SevenNet-0 (machine-learned potential) run on NiPdGeSi (space group Pmn2₁) (remark: doubtful: it relaxed to a cell whose proportions differ from the given one's by over 8%) finished: lowest zone-center optical phonon frequency (negative if imaginary) = 72.05 cm^-1
DFT (PBEsol) run on Be₃ZnO₃Se (space group Pm), -0.75% uniaxial strain along [100] finished: V/N = 11 Å^3/atom
DFT (PBE) run on LaRe2SiC (space group Cmcm) finished: mean density of states in a window of roughly ±0.2 eV centred on E_F = 0.498 states/eV per atom
r2SCAN meta-GGA run on Pb₂STe (space group P4/mmm) finished: computed electronic band gap = 0.3 eV
CHGNet 0.3.0 (machine-learned potential) run on GaS (gallium monosulfide), 2D form finished: average in-plane Young's modulus of the sheet = 37.45 N/m
PET-OMAD-S (machine-learned potential) run on CdBe₅S₃Te₃ (space group P3m1) finished: V/N = 19 Å^3/atom
PET-OMat-S (machine-learned potential) run on ZrPtSb₂Br₂ (space group Pm) (remark: doubtful: it includes the strain energy of another functional's geometry) finished: ΔH_f = -0.6 eV/atom
DFT-LDA run on YMnSi (space group P4/nmm) finished: mean density of states in a window of roughly ±0.2 eV centred on E_F = 0.763 states/eV per atom, spin polarisation in the vicinity of the Fermi level = -39.59 %, maximum local spin moment = 2.183 Bohr magnetons
DFT (PBE) run on LiAlSe₂ (lithium aluminum diselenide) (space group R3m) finished: ΔH_f = -1.0 eV/atom
DFT (PBE) run on Hf₂Zr₅N₇ (space group C2/m), +1.2% biaxial strain in the (010) plane finished: mean density of states in a window of roughly ±0.4 eV centred on E_F = 0.325 states/eV per atom, E_strain = 5.201 meV atom⁻¹, average in-plane stress (tensile positive) = 5.550 GPa
SevenNet-l3i5 (machine-learned potential) run on LaVO₂S (space group P4/mmm) finished: lowest zone-center optical phonon frequency (negative if imaginary) = -163.1 cm^-1
HSE06@PBE run on B₂NP (space group R3m) finished: computed electronic band gap = 1.2 eV
DFT-LDA run on CoC₂N₂S₂, 2D form finished: net magnetization = 0.1 μ_B/atom
TPSS run on Hf₂GeO₆ (space group P-3m1) finished: computed electronic band gap = 2.4 eV
HSE06@PBE run on YNbO₄ (yttrium orthoniobate) (space group P2₁) finished: computed E_g^dir = 5.067 eV [experiment: YNbO4 (monoclinic fergusonite, C2/c): band gap = 4.56 eV (powder, 300 K, diffuse reflectance)]
DFT (PBEsol) run on AlB2-type ThAl₂, -1.2% uniaxial strain along [0001] finished: mean density of states in a window of roughly ±0.2 eV centred on E_F = 0.260 states/eV per atom, avg. Fermi velocity v_F = 4.582 10⁵ m/s, E_strain = 0.598 meV atom⁻¹, σ (uniaxial, tension positive) = -0.678 GPa
PBE+D3(BJ) run on IrS2 (space group P-3m1) finished: V/N = 17 Å^3/atom [experiment: IrS2 (Pnma): volume = 16.54 Å³/atom (diffraction)]
MACE-MPA-0 (machine-learned potential) run on CsBiO2 (space group C2/c) finished: lowest zone-center optical phonon frequency (negative if imaginary) = 45.42 cm^-1
DFT (PBEsol) run on SnSiO₄ (space group P2₁), on the lattice of GeSiO4 finished: electron band mass = 0.50 m₀
AM05 run on InGaAlSb3 (space group P3m1) (remark: doubtful) finished: Hill shear modulus = 25.35 GPa, polycrystalline Young's modulus (Hill) = 64.46 GPa, elastic stiffness coefficient c11 = 83.22 GPa, elastic stiffness coefficient c12 = 33.12 GPa, elastic stiffness coefficient c13 = 24.21 GPa, elastic stiffness coefficient c33 = 93.27 GPa
PBEsol+SOC run on TaNbN₂ (space group P-6m2), +1.2% biaxial strain in the (10-10) plane finished: mean density of states in a window of roughly ±0.2 eV centred on E_F = 0.192 states/eV per atom, avg. Fermi velocity v_F = 4.302 10⁵ m/s
HSE06@PBE run on MgZnO₂ (space group Cm) finished: computed E_g^dir = 3.635 eV [experiment: MgZnO2 (alloy, P63mc): band gap = 4.5 eV (film)]
PBE0 run on SiO₂ (silicon dioxide) (space group P4₂/mnm), on the lattice of GeO2 finished: computed electronic band gap = 5.1 eV [experiment: unstrained SiO2 (quartz, P3121): band gap = 9.3 eV (single crystal, 298 K, indirect)]
DFT (PBEsol) run on SnSi₃ (space group R3m), +1.5% biaxial strain in the (0001) plane, other dimensions held finished: E_strain = 5.383 meV atom⁻¹, average in-plane stress (tensile positive) = 2.410 GPa
r2SCAN+D3(BJ) run on Sb₂O₃ (diantimony trioxide) (space group Fd-3m), +1% biaxial strain in the (001) plane finished: ρ = 5.648 g/cm³, mean NN distance = 1.987 angstrom, shortest Sb–neighbor distance in the first coordination shell = 1.986 angstrom, longest Sb bond length in the first coordination shell = 1.989 angstrom, out-of-plane strain ε_⊥ for the (001) orientation = -0.587 % [experiment: unstrained Sb2O3 (senarmontite, cubic, Fd-3m): density = 5.5837 g/cm³ (299 K, X-ray density)]
r2SCAN meta-GGA run on Cr₂NiO₃ (space group P-3m1) finished: V/N = 10 Å^3/atom
DFT (PBE) run on Dy₆NiSi₂Se₁₄ (space group P3) finished: lattice constant a = 10.22 angstrom, lattice parameter c = 6.064 angstrom
DFT (PBE) run on CsCl-type CuZr, +1.6% uniaxial strain along [110] finished: mean density of states in a window of roughly ±0.2 eV centred on E_F = 1.272 states/eV per atom, avg. Fermi velocity v_F = 3.029 10⁵ m/s, spin polarisation in the vicinity of the Fermi level = -7.89 %, maximum local spin moment = 0.170 Bohr magnetons, E_strain = 1.129 meV atom⁻¹, σ (uniaxial, tension positive) = 1.232 GPa
DFT (PBE) run on HfWVC₃ (space group P3m1) finished: mean density of states in a window of roughly ±0.4 eV centred on E_F = 0.449 states/eV per atom
DFT (PBE) run on InGaAl₂Sb₄ (space group Pm) (remark: doubtful: the gap is so narrow that the bands may be inverted) finished: harmonic mean of the directional hole effective masses = 0.084 m₀
TASK run on Ga₄PAs₃ (space group I-42m), -1.5% biaxial strain in the (001) plane finished: harmonic mean of the directional hole effective masses = 0.175 m₀
r2SCAN+rVV10 run on PtWSe₂Te₂ (space group Pm) finished: ΔH_f = -0.2 eV/atom